GaAl2P2Sb [P3m1] by PBE -> bulk modulus 64 GPa
rock-salt MgS [Fm-3m], +2.25% biaxial strain in the (111) plane by PBEsol -> lattice constant a 5.235 Å, density 2.612 g/cm³, mean distance to the nearest neighbour 2.618 Å, shortest distance from Mg to its first shell of neighbours 2.618 Å, longest distance from Mg to its first shell of neighbours 2.618 Å, strain normal to the (111) plane -1.262 %; vs lab value: unstrained MgS (NaCl type, Fm-3m): density 2.66 g/cm³; unstrained MgS (cubic, Fm-3m): a = 5.2 Å (298 K)
Ca2ScTaO6 [P4/mmm] by HSE06 -> calculated smallest direct gap 3.537 eV
Ti [Fm-3m], -1.5% biaxial strain in the (110) plane by PBEsol -> calculated band gap 0.00 eV; vs lab value: unstrained Ti (P63/mmc): band gap 0 eV (a metal, no gap)
ScAl4BN6 [P3m1], on the lattice of YAl4BN6 by GLLB-SC -> hole mass (harmonic mean over directions) 0.866 m_e
NbNi₄ [I4/m, #87] by r2SCAN (remark: doubtful: it includes the strain energy of another functional's geometry) -> formation energy -0.18 eV per atom
Cu2PbO2 [C2/c], +1.12% shear strain between [001] and [010] by PW91 (remark: doubtful) -> hole mass (harmonic mean over directions) 1.504 m_e
orthorhombic OsB₂, under 12 GPa by SCAN -> calculated band gap 0.00 eV; vs lab value: OsB2 (orthorhombic, Pmmn) at ambient pressure: band gap 0 eV (metallic, no gap)
ordered KTa₀.₅Nb₀.₅O₃ [Amm2, #38], +1.5% (001) biaxial strain by HSE06 -> calculated band gap 2.98 eV; vs lab value: unstrained KTa0.5Nb0.5O3 (alloy): band gap 3.6 eV
ordered Hf₀.₅Zr₀.₅SnS₄, sheet, keeping the HfZrSn₂Se₈ lattice by PBEsol -> mean distance to the nearest neighbour 2.560 Å, height between the outermost atoms 2.806 Å, mean distance from the S site to its 3 nearest neighbours 2.591 Å
ordered WS₁.₅Te₀.₅ [P3m1, #156], -2.4% uniaxial strain parallel to [11̄00] by PBE+D3(BJ) -> lattice constant a 3.180 Å, lattice constant c 12.57 Å, density 8.800 g/cm³, mean distance to the nearest neighbour 2.449 Å, shortest distance from W to its first shell of neighbours 2.390 Å, longest distance from W to its first shell of neighbours 2.712 Å
InGaN2 [P-4m2], +1% biaxial strain in the (001) plane, other dimensions held by PBEsol (remark: without LO-TO splitting) -> highest zone-center phonon 594 cm⁻¹
Li₂TiWO₆ [R3, #146] by PBEsol (remark: doubtful: it includes the strain energy of another functional's geometry) -> formation energy -2.53 eV per atom
rock-salt YSb, under 4 GPa by PBE+SOC -> density of states within about 0.2 eV of the Fermi level 0.154 states/eV per atom, mean Fermi velocity 7.684 10⁵ m/s
Sc2GeHfO7 [Cm], +2% biaxial strain in the (001) plane, other dimensions held by r2SCAN -> electron effective mass 1.79 electron masses
Ba₂Bi₂O₅ [P2₁/c, #14] by PBE -> volume 20.0 Å³ per atom